Simulation summary

Task: estimate the PW91 result for B33 ZrNi (at 5 gigapascals).
Answer: mean density of states in a window of roughly ±0.2 eV centred on E_F 0.699 states/eV per atom and ⟨v_F⟩ 3.179 10⁵ m/s

Task: estimate the DFT (PBE) result for L10 MnPt (remark: doubtful: the run may have ended in a false, metastable or unconverged electronic or spin state).
Answer: average volume per atom 14.9 Å3/atom
In experiments on it, the volume is 14.66 Å³/atom (diffraction).

Task: estimate the PBE+U result for LiCo2F6 (space group P42nm).
Answer: maximum local spin moment 3.250 Bohr magnetons

Task: estimate the HSEsol result for cubic perovskite SrRuO3 (at 5 gigapascals).
Answer: net magnetization 0.43 Bohr magnetons per atom
Experiment gives SrRuO3 (orthorhombic perovskite, Pnma) at ambient pressure a saturation moment per atom of 0.28 μB.

Q: What does DFT (PBEsol) give for Ba2TiTaO6 (space group P4/mmm) (+2.4% uniaxial strain along [001])?
A: The mean density of states in a window of roughly ±0.2 eV centred on E_F is 0.227 states/eV per atom, the elastic strain energy is 5.662 meV atom⁻¹ and the longitudinal stress in uniaxial tension (+) or compression (−) is 5.798 GPa.

Q: What does r2SCAN meta-GGA give for KAlHf2O6 (space group P4/mmm)?
A: The average volume per atom is 13.1 Å3/atom.

Task: estimate the DFT-LDA result for Co4InTl (space group P-6m2).
Answer: average volume per atom 13.3 Å3/atom

Task: estimate the DFT (PBEsol) result for SnPbSeTe (space group Pm).
Answer: average volume per atom 30.4 Å3/atom

Q: What does PET-OMAD-S (machine-learned potential) give for LaYS3 (space group P3m1)?
A: The compression modulus is 64 GPa.

Q: What does DFT-LDA give for In3GaO6 (space group R3) (biaxial ε_∥ = -3%, (0001) plane)?
A: The calculated bandgap is 1.49 eV.

Task: estimate the MACE-MPA-0 (machine-learned potential) result for Co3NiCu3Zn (space group P-6m2) (remark: without LO-TO splitting).
Answer: ω_max(Γ) 249 1/cm

Q: What does PW91 give for Pd4Ni3 (space group R-3m) (AFM, alternating (11-20) planes) (remark: doubtful: it includes the strain energy of another functional's geometry)?
A: The total energy minus that of the run with ferromagnetic starting moments is 90.10 meV per Ni atom.

Q: What does r2SCAN meta-GGA give for Ti3C2Al (space group P63/mmc)?
A: The mean density of states in a window of roughly ±0.4 eV centred on E_F is 0.294 states/eV per atom.

Task: estimate the vdW-DF-C09 result for Ba2La2MnO6 (space group I4/mmm) (remark: doubtful: it includes the strain energy of another functional's geometry).
Answer: ΔH_f -2.96 eV/atom

Task: estimate the PBEsol+D3(BJ) result for BaSrF4 (space group Fd-3m) (remark: doubtful).
Answer: directionally averaged hole effective mass (harmonic mean) 4.107 mₑ

Q: What does DFT (PBEsol) give for cubic Laves phase YIr2 (biaxial ε_∥ = -0.5%, (001) plane)?
A: The mean density of states in a window of roughly ±0.2 eV centred on E_F is 0.589 states/eV per atom, the elastic strain energy is 0.912 meV atom⁻¹ and the average of the two in-plane principal stresses (tension taken as positive) is -1.602 GPa.